DFT results

When ordered In0.6Ga0.4As (#160) (biaxial ε_∥ = -1.5%, (0001) plane) is calculated with HSE06 hybrid DFT, the calculated electronic band gap is 0.46 eV.
We ran DFT (PBEsol) on K2MgSnTe4 (I-42m) and found that its hole effective mass m_h* harmonically averaged over directions is 0.585 m0, its Hill shear modulus is 11.36 GPa, its Hill-averaged Young's modulus is 28.45 GPa, its single-crystal elastic constant C11 is 32.19 GPa and its single-crystal elastic constant C12 is 11.94 GPa.
We ran r2SCAN meta-GGA on NiCu2Sn2 (#187) (under +2.4% shear between [1-100] and [0001]) and found that its density of states N(E) averaged over approximately E_F ± 0.2 eV is 0.244 states/eV per atom, its energy difference ΔE with respect to the unstrained lattice is 1.383 meV atom⁻¹ and its shear stress component is 1.121 GPa.
We ran HSE06 hybrid DFT on BaPd2Cu3 (#191) (in the BaNi2Cu3 lattice) and found that its density of states N(E) averaged over approximately E_F ± 0.2 eV is 0.236 states/eV per atom.
We ran DFT (PBEsol) on ordered Si0.5Sn0.5 (#186) (biaxial ε_∥ = +1%, (0001) plane) and found that its atomic volume is 27.3 A^3/atom.
We ran DFT (PBEsol) on wurtzite cadmium(II) selenide (#186) (+2% biaxial (10-10) strain at constant perpendicular cell length) and found that its energy difference ΔE with respect to the unstrained lattice is 7.740 meV atom⁻¹ and its ⟨σ_∥⟩ (tension positive) is 2.114 GPa.
When LaNi2PN (#63) is calculated with DFT (PBEsol) (remark: without LO-TO splitting), the highest phonon wavenumber at q = 0 (without LO–TO splitting) is 522 1/cm.
We ran HSE06 hybrid DFT on CdGa4As4S (R3m) (on the lattice of ZnGa4As4S) and found that its calculated electronic band gap is 1.67 eV.
When Ga3AlP2Sb2 (#156) is calculated with r2SCAN+SOC, the E_f is -0.34 eV atom⁻¹.
We ran OFR2 on TiNi2Si2 (#139) and found that its calculated electronic band gap is 0.00 eV.
We ran PET-OMAD-S (machine-learned potential) on Mg3Zn2Sn (P4/mmm) and found that its atomic volume is 19.3 A^3/atom.
When TiRhCu (C2/c) (+3% biaxial strain in the (010) plane) is calculated with r2SCAN meta-GGA, the a is 4.865 Å, the cell length b is 7.705 Å, the cell length c is 4.929 Å, the D_calc is 8.265 g/cm3, the nearest-neighbor distance averaged over all atoms is 2.539 Å and the shortest Rh–neighbor distance in the first coordination shell is 2.526 Å.
When LaYCu2S4 (#164) is calculated with M11, the calculated minimum direct energy gap is 8.295 eV.
When CdBiO2I (#107) is calculated with HSE06 hybrid DFT, the calculated minimum direct energy gap is 2.719 eV. Measurements on CdBiO2I (alloy, I4/mmm) find a band gap of 2.52 eV (nanostructure, optical absorption edge).
When CaMg2Cu2 (#139) is calculated with MACE-MPA-0 (machine-learned potential) (remark: without LO-TO splitting), the highest phonon wavenumber at q = 0 (without LO–TO splitting) is 266 1/cm.
We ran DFT (PBEsol) on YNi3Mn2 (#191) and found that its single-crystal elastic constant C13 is 80.28 GPa, its single-crystal elastic constant C33 is 273.6 GPa, its single-crystal elastic constant C44 is 69.56 GPa, its maximum atom-resolved spin moment is 2.961 μ_B, its Poisson's ratio ν_H in the Hill approximation is 0.249 and its speed of sound (longitudinal, polycrystalline) is 5.484 km s⁻¹.
We ran r2SCAN+SOC on LuTiGe (P4/nmm) and found that its atomic volume is 19.8 A^3/atom.
We ran AM05 on rock-salt strontia (#225) (pressure: 8 GPa) (remark: doubtful) and found that its hole effective mass m_h* harmonically averaged over directions is 0.806 m0.
When HfNi2Si2 (I4/mmm) (at 20 GPa) is calculated with HSEsol, the atomic volume is 12.0 A^3/atom.
When Mg2ZnCdTe4 (#82) is calculated with DFT (PBEsol), the conduction-band effective mass is 0.13 m0.
We ran PET-MAD-S 1.6 (machine-learned potential) on V2Ru3Ir3 (#187) and found that its atomic volume is 13.6 A^3/atom.
When Co2AgSi2 (#127) (in the Co2CuSi2 lattice) is calculated with HSE06 hybrid DFT, the calculated electronic band gap is 0.00 eV.
When MoFe3 (#139) is calculated with SCAN+rVV10 (remark: doubtful: it relaxed to a cell whose proportions differ from the given one's by over 8%), the magnetization M is 1.52 μB per atom.
We ran r2SCAN meta-GGA on Na2ZnSiS2Se2 (#42) (+2.4% biaxial (010) strain at constant perpendicular cell length) and found that its nearest-neighbor distance averaged over all atoms is 2.385 Å, its shortest Si–neighbor distance in the first coordination shell is 2.160 Å and its d_max from Si to its first coordination shell is 2.292 Å.